DFT results

sodium (space group No. 139) by DFT (PBEsol) => average DOS within approximately ±0.2 eV of the Fermi level 0.459 states/eV per atom, average electron speed at the Fermi level 10.64 10⁵ m/s, isotropic shear modulus μ (Hill approximation) 2.81 GPa, Young's modulus E in the Hill approximation 7.54 GPa, single-crystal elastic constant C11 8.80 GPa, single-crystal elastic constant C12 7.50 GPa; vs measured: Na (Im-3m): shear modulus = 2.1 GPa (Voigt-Reuss-Hill average of measured elastic constants); Na (bcc, Im-3m): Young's modulus = 6.8 GPa
Cd4SSeTe2 (space group Pm), at 1 GPa by DFT (PBE) => calculated band gap 0.36 eV
wurtzite indium phosphide (space group No. 186), +4.5% shear strain between [11-20] and [1-100] by B3PW91 => calculated band gap 1.34 eV; vs measured: InP (P63mc): band gap = 1.42 eV (nanostructure, 300 K, photoluminescence)
BaSr₂Zr₃O₉ (space group No. 164) by MACE-MPA-0+D3(BJ) (machine-learned potential) (remark: without LO-TO splitting) => highest Γ-point phonon frequency 800 1/cm
Au₂Ag₃Zn₃ (space group No. 99), on the lattice of Au2Ag3Cu3 by DFT (PBEsol) => nearest-neighbor distance averaged over all atoms 2.672 Å, ⟨d⟩ from the Zn site to its 12 NNs 2.722 Å
Li₂TiWO₆ (space group No. 146) by PW91 => volume 10.9 Å³/atom
GaAl₂PAs₂ (space group No. 8), on the lattice of InAl2PAs2 by PBE+D3 => calculated min. direct gap 1.163 eV
K₂CaFeF₇ (space group No. 74) by PBE+U => calculated E_g sampled on the k-grid (possibly larger than the full-zone gap, set to 0 when less than 0.1 eV) 4.10 eV
Al2AsSb (space group R3m), -0.75% biaxial strain in the (0001) plane by PET-OMat-S (machine-learned potential) => volume 26.5 Å³/atom
GaPb₃ (space group No. 225) by DFT (r2SCAN) => volume 28.5 Å³/atom
LiBiSn₂O₆ (space group No. 146), at 4 GPa by DFT (PBEsol) => calculated band gap 2.12 eV
Ba₂TiRuO₆ (space group No. 25) by DFT (PBE) => average DOS within approximately ±0.2 eV of the Fermi level 0.400 states/eV per atom, largest on-site spin moment 0.000 μB
YTi₂Ga₂Sb (space group No. 99), at 2 GPa by DFT-LDA => average DOS within approximately ±0.2 eV of the Fermi level 0.705 states/eV per atom
Zn₄SSeTe₂ (space group No. 38) by PET-MAD-S 1.6+D3(BJ) (machine-learned potential) => frequency of the lowest Γ-point optical mode (negative values denote imaginary frequencies) 46.62 1/cm
ordered InTe₀.₅Se₀.₅ (space group No. 123), at 3 GPa by rev-vdW-DF2 => volume 24.9 Å³/atom
AuCuO₄ (space group No. 38), at 2 GPa by PBE+D3(BJ) => average DOS within approximately ±0.2 eV of the Fermi level 0.614 states/eV per atom
Mn₈CN (space group No. 225) by DFT (r2SCAN) (remark: doubtful: the result may owe much to the strain of another method's geometry) => average DOS within approximately ±0.2 eV of the Fermi level 0.586 states/eV per atom, DOS spin polarization near E_F 10.32 %, largest on-site spin moment 3.678 μB
Ga₃Al₃N₂P₄ (space group No. 8), +1.6% biaxial strain in the (010) plane, other dimensions held by SevenNet-0+D3(BJ) (machine-learned potential) => strain energy 5.286 meV per atom, mean in-plane stress σ_∥ (positive = tensile) 2.971 GPa
MgZnIn4O8 (space group F-43m) by DFT (PBE) (remark: doubtful) => direction-averaged hole mass m_h (harmonic mean) 1.614 m0
wurtzite-derived zinc silicon nitride by DFT (PBEsol) => ρ_calc 4.918 g/cm^3, nearest-neighbor distance averaged over all atoms 1.814 Å, length of lattice vector a 5.237 Å, unit cell dimension b 6.235 Å, lattice parameter c 5.024 Å, ⟨d⟩ from the Zn site to its 4 NNs 2.033 Å; vs measured: a = 5.246, b = 6.28, c = 5.022 Å (powder XRD, on the paper's own axes)
WMo₂S₆ (space group No. 8), -0.75% uniaxial strain along [010] by PBE+D3(BJ) => calculated min. direct gap 1.420 eV
tellurium (space group No. 221), at 4 GPa by DFT (PBEsol) => average DOS within approximately ±0.2 eV of the Fermi level 0.514 states/eV per atom, average electron speed at the Fermi level 16.67 10⁵ m/s
cubic barium titanate (space group No. 221) by MACE-MPA-0 (machine-learned potential) => heat of formation -3.22 eV atom⁻¹; vs measured: BaTiO3 (P4mm): formation enthalpy = -1659.8 kJ/mol (298 K)
Sn3Si2 (space group R3m) by PET-OMat-S (machine-learned potential) => isotropic shear modulus μ (Hill approximation) 25.14 GPa, Young's modulus E in the Hill approximation 63.87 GPa, single-crystal elastic constant C11 80.71 GPa, single-crystal elastic constant C12 27.41 GPa, single-crystal elastic constant C13 26.85 GPa, single-crystal elastic constant C33 94.03 GPa